Computed values

GGA-PBE gives rhombohedral ordered YSc0.5Ga0.5N2 (R-3m) a ΔEf of -1.24 eV per atom.

EAM (force field) predicts that A15 AuTa3 (-1.5% biaxial strain in the (110) plane) has an atomic volume of 18.7 Å³ per atom. As measured, unstrained AuTa3 (Pm-3n) has a volume of 17.78 Å³/atom (diffraction).